{"compound": "trigonal KInBr2", "space_group": "#164", "method": "HSE03", "computed energy gap [eV]": 3.29}
{"compound": "HgPbBi2", "space_group": "P4/mmm", "method": "PET-OMat-S (machine-learned potential)", "formation energy [eV per atom]": 0.10}
{"compound": "Ga2B2N3P", "space_group": "Pmm2", "method": "rev-vdW-DF2", "formation energy [eV per atom]": 0.04}
{"compound": "NaMnH3", "space_group": "Pm-3m", "system": "+1.5% biaxial strain in the (111) plane", "method": "MS2", "remark": "not the ground state", "maximum local spin moment [μB]": 4.005}
{"compound": "rhombohedral Bi2Se3", "space_group": "R-3m", "system": "+2% biaxial strain in the (0001) plane", "method": "DFT-LDA", "remark": "without LO-TO splitting", "maximum zone-center phonon frequency (no LO-TO splitting) [1/cm]": 174, "observed": "unstrained Bi2Se3 (R-3m): highest zone-centre phonon = 173 cm⁻¹ (Raman)"}
{"compound": "B2 MgSc", "space_group": "Pm-3m", "system": "+1% uniaxial strain along [110]", "method": "DFT-LDA", "DOS within ~0.2 eV of E_F [states/eV per atom]": 1.270, "mean magnitude of the group velocity on the Fermi surface [10⁵ m/s]": 2.850, "E_strained − E_unstrained [meV per atom]": 0.372, "longitudinal stress in uniaxial tension (+) or compression (−) [GPa]": 0.626}
{"compound": "CrMnB8", "space_group": "C2/m", "method": "DFT (PBE)", "net magnetization [μ_B/atom]": 0.06}
{"compound": "cubic CaCu3Pt4O12", "space_group": "#204", "system": "constrained to the CaCu3Mn4O12 lattice", "method": "WC", "maximum local spin moment [μB]": 0.000}
{"compound": "trigonal Ti2NbCN2", "space_group": "#164", "method": "MACE-MPA-0 (machine-learned potential)", "bulk elastic modulus [GPa]": 293}
{"compound": "rhombohedral HfSi3O8", "space_group": "#160", "method": "MACE-MPA-0 (machine-learned potential)", "formation energy [eV per atom]": -3.03}
{"compound": "orthorhombic LaScO3", "space_group": "Pnma", "system": "+2.4% biaxial strain in the (001) plane", "method": "DFT (PBE)", "distance from lanthanum to the furthest atom in its first coordination sphere [angstrom]": 2.965, "strain perpendicular to the (001) plane [%]": -1.907}
{"compound": "B2NP", "space_group": "R3m", "method": "DFT (PBE)", "lowest zone-center optical phonon frequency (negative if imaginary) [1/cm]": 294.1}
{"compound": "anti-Ruddlesden-Popper Sr4P2O", "method": "PBE+D3", "computed energy gap [eV]": 1.24}
{"compound": "trigonal InGaAlP3", "space_group": "#156", "method": "PW91", "CBM effective mass [m₀]": 0.10}
{"compound": "Ca2ZrTiO6", "space_group": "I4/m", "system": "on the lattice of Sr2ZrTiO6", "method": "r2SCAN meta-GGA", "computed E_g^dir [eV]": 3.146}
{"compound": "ZnGeN2", "space_group": "R3m", "system": "at 10 GPa", "method": "PET-MAD-S 1.6 (machine-learned potential)", "remark": "without LO-TO splitting", "maximum zone-center phonon frequency (no LO-TO splitting) [1/cm]": 845, "observed": "ZnGeN2 (Pna21) at ambient pressure: highest zone-centre phonon = 785.9 cm⁻¹ (single crystal, polarized micro-Raman)"}
{"compound": "beta′-MgAg", "method": "r2SCAN meta-GGA", "mean atomic volume [Å3/atom]": 17.9, "observed": "volume = 17.64 Å³/atom (diffraction)"}
{"compound": "trigonal Au3CdSn", "space_group": "#156", "system": "+2.4% shear, axes [11-20] and [0001]", "method": "SevenNet-0 (machine-learned potential)", "E_strained − E_unstrained [meV per atom]": 0.030, "shearing stress [GPa]": 0.026}
{"compound": "monoclinic AuGaTe2", "space_group": "#12", "method": "MACE-MPA-0 (machine-learned potential)", "formation energy [eV per atom]": -0.15}
{"compound": "orthorhombic RuNbO4", "space_group": "#65", "system": "under uniaxial strain of -0.8% in the [100] direction", "method": "HSEsol", "computed energy gap [eV]": 0.00}
{"compound": "monoclinic Ta4Co6RhCu", "space_group": "#8", "system": "at p = 3 GPa", "method": "SevenNet-l3i5 (machine-learned potential)", "mean atomic volume [Å3/atom]": 13.0}
{"compound": "wurtzite indium antimonide", "system": "+3% (11-20) biaxial strain", "method": "DFT (PBE)", "E_strained − E_unstrained [meV per atom]": 13.96, "average in-plane stress (σ_xx + σ_yy)/2 (tensile > 0) [GPa]": 2.061}
{"compound": "tetragonal Sr2ZrNbO6", "space_group": "#123", "method": "DFT (PBE)", "formation energy [eV per atom]": -3.05}
{"compound": "trigonal MgZnO2", "space_group": "#156", "method": "HSE06@PBE", "computed energy gap [eV]": 3.30, "observed": "MgZnO2 (alloy, P63mc): band gap = 4.5 eV (film)"}
{"compound": "monoclinic Y3In2Al2GaN8", "space_group": "#8", "system": "under uniaxial strain of -1.2% in the [100] direction", "method": "DFT (PBEsol)", "unit-cell parameter a [angstrom]": 20.84, "unit cell dimension b [angstrom]": 3.226, "unit-cell edge length c [angstrom]": 5.654, "theoretical density [g/cc]": 6.431, "mean nearest-neighbor separation [angstrom]": 2.176, "smallest first-neighbour distance of aluminum [angstrom]": 2.060}
{"compound": "tantalum diselenide (TaSe2)", "system": "two-dimensional crystal", "method": "DFT (PBEsol)", "mean nearest-neighbor separation [angstrom]": 2.585, "z_max − z_min of the atomic positions [angstrom]": 3.312, "unit-cell parameter a [angstrom]": 3.438, "⟨d_NN⟩ (Se site, 3-fold coordination) [angstrom]": 2.585}
{"compound": "Pt3CoSiGe3", "space_group": "Pm", "method": "r2SCAN meta-GGA", "formation energy [eV per atom]": -0.45}
{"compound": "rhombohedral CdHgSTe", "space_group": "#160", "system": "at p = 0.5 GPa", "method": "Stillinger-Weber (force field)", "mean atomic volume [Å3/atom]": 28.8}
{"compound": "NiAs-type titanium monosulfide", "system": "+0.75% (0001) biaxial strain", "method": "r2SCAN meta-GGA", "DOS within ~0.2 eV of E_F [states/eV per atom]": 0.677, "mean magnitude of the group velocity on the Fermi surface [10⁵ m/s]": 2.716, "E_strained − E_unstrained [meV per atom]": 1.326, "average in-plane stress (σ_xx + σ_yy)/2 (tensile > 0) [GPa]": 1.640}
{"compound": "orthorhombic Fe3CoNi8", "space_group": "#47", "method": "EAM (force field)", "VRH shear modulus G [GPa]": 67.84, "E_VRH [GPa]": 178.3}
{"compound": "HfMoSe4", "space_group": "P-4m2", "method": "TPSS", "remark": "doubtful", "DOS within ~0.2 eV of E_F [states/eV per atom]": 0.216, "near-E_F spin polarization [%]": 57.32}
{"compound": "monoclinic Al3B4N7", "space_group": "#8", "method": "r²SCAN+rVV10", "unit-cell parameter a [angstrom]": 7.317, "unit cell dimension b [angstrom]": 6.492, "unit-cell edge length c [angstrom]": 7.286, "theoretical density [g/cc]": 2.454, "mean nearest-neighbor separation [angstrom]": 1.520, "lattice angle β of the conventional cell [deg]": 119.6}